First-principles data

SnBePAs (#24) was studied in LMBJ, where its harmonic average of the effective mass of holes over crystal directions equals 0.241 m0.

Within MACE-MPA-0 (machine-learned potential), Co2PtSi2 (#127) (remark: without LO-TO splitting) is found to have a highest-frequency Γ mode without LO–TO splitting of 391 cm^-1.

Within optB86b-vdW, InFeVBr6 (P312) (remark: not the ground state) is found to have a density of states N(E) averaged over approximately EF ± 0.2 eV of 1.437 states/eV per atom, a spin polarisation in the vicinity of the Fermi level of -14.64 % and a maximum site-projected spin moment of 3.503 Bohr magnetons.

Bi4Pb2ZnHg (#82) was studied in DFT-LDA, where its wavenumber of the lowest-lying optical phonon at the Brillouin zone centre (negative if imaginary) equals 12.47 cm^-1.

Within rev-vdW-DF2, SrMgAu2Ga2 (P-3m1) is found to have a volume per atom of 21.4 Å³ per atom.

Within r2SCAN meta-GGA, AgSrO2 (#65) is found to have a volume per atom of 15.3 Å³ per atom.

Within HSE06 hybrid DFT, Ca2NF (#227) is found to have an incompressibility of 73 GPa.

Rb2SBr4I2 (#12) was studied in BEEF-vdW (remark: doubtful), where its me* equals 0.37 m0.

Within DFT (PBEsol), Ga3Al3InP4Sb3 (#8) ((001) plane strained biaxially by +3%, remaining dimensions unchanged) (remark: without LO-TO splitting) is found to have a highest-frequency Γ mode without LO–TO splitting of 384 cm^-1.

Within DFT (PBEsol), PdNi3C (#221) is found to have a wavenumber of the lowest-lying optical phonon at the Brillouin zone centre (negative if imaginary) of -96.53 cm^-1.

Within PET-OMAD-S (machine-learned potential), MoNb (#35) is found to have a volume per atom of 16.3 Å³ per atom.

Within N12, SnZn2Te2Se2 (#3) (at 6 gigapascals) is found to have a volume per atom of 25.1 Å³ per atom.

Within r2SCAN meta-GGA, HfAs (R3m) is found to have a volume per atom of 19.8 Å³ per atom.

Within PET-MAD-S 1.6 (machine-learned potential), Al2CuPt3 (#156) ((0001) plane strained biaxially by +3.6%, remaining dimensions unchanged) is found to have a wavenumber of the lowest-lying optical phonon at the Brillouin zone centre (negative if imaginary) of 36.55 cm^-1.

ordered Hg0.125Zn0.875Se (#156) was studied in DFT (PBEsol), where its volume per atom equals 23.1 Å³ per atom.

Within Buckingham (force field), brookite TiO2 (-0.8% uniaxial deformation along [001]) is found to have a strain energy of 0.442 meV per atom and a longitudinal stress in uniaxial tension (+) or compression (−) of -1.702 GPa.

AuRbICl (#160) was studied in optPBE-vdW (remark: doubtful: it relaxed to a cell whose proportions differ from the given one's by over 8%), where its calculated band gap equals 2.82 eV.

MgScPtAu (F-43m) was studied in DFT (PBEsol), where its formation energy equals -0.89 eV per atom.

MgWPt2 (P4/mmm) was studied in r2SCAN meta-GGA, where its calculated band gap equals 0.00 eV.

Within DD-r²SCANH, Bi2SiO5 (Cmc21) (-3% uniaxial strain along [100], other dimensions held) is found to have a calculated smallest valence-to-conduction band gap at the same k-point of 4.658 eV.

Within HSE06 hybrid DFT, PtPdCa2 (#225) (remark: doubtful) is found to have a Fermi velocity averaged over the Fermi surface of 6.987 10⁵ m/s.

TaAs (P-62m) was studied in SG4, where its volume per atom equals 19.5 Å³ per atom.

Within r²SCAN+SOC, Al2PtRh (#65) is found to have a calculated band gap of 0.00 eV.

B3PAsSb (P3m1) was studied in DFT (PBEsol), where its elastic tensor component C13 equals 42.93 GPa, its elastic tensor component C33 equals 327.4 GPa, its elastic tensor component C44 equals 103.0 GPa, its Poisson's ratio (Hill) equals 0.166, its Vickers hardness HV from an empirical formula equals 17.25 GPa and its aggregate compressional wave velocity VP equals 7.534 km/s.

VO (#189) was studied in DFT (PBEsol) (remark: doubtful), where its volume per atom equals 9.4 Å³ per atom. As measured, VO (Fm-3m) has a volume of 8.74 Å³/atom (diffraction).

Mo2CuAl (P4/mmm) was studied in PET-OMat-S (machine-learned potential), where its wavenumber of the lowest-lying optical phonon at the Brillouin zone centre (negative if imaginary) equals 116.9 cm^-1.

MoO3 (P63) was studied in B1WC, where its calculated band gap equals 3.59 eV. In the lab, MoO3 (Pnma) shows a band gap of 2.9 eV (direct).

SiC (#8) (at 3 gigapascals) was studied in HSE06 hybrid DFT, where its density of states N(E) averaged over approximately EF ± 0.2 eV equals 0.123 states/eV per atom.

Within HSEsol, TiSi3C4 (#160) is found to have a calculated smallest valence-to-conduction band gap at the same k-point of 2.310 eV.

Nb5MoC3N3 (P3m1) was studied in r2SCAN meta-GGA, where its formation energy equals -0.86 eV per atom.

Within r2SCAN meta-GGA, TaNb2Mo5 (I4/mmm) (-1% biaxial strain in the (001) plane) (remark: without LO-TO splitting) is found to have a highest-frequency Γ mode without LO–TO splitting of 263 cm^-1.

Within DFT (PBEsol), In2GaZnAu4Sr2 (#21) (remark: without LO-TO splitting) is found to have a highest-frequency Γ mode without LO–TO splitting of 171 cm^-1.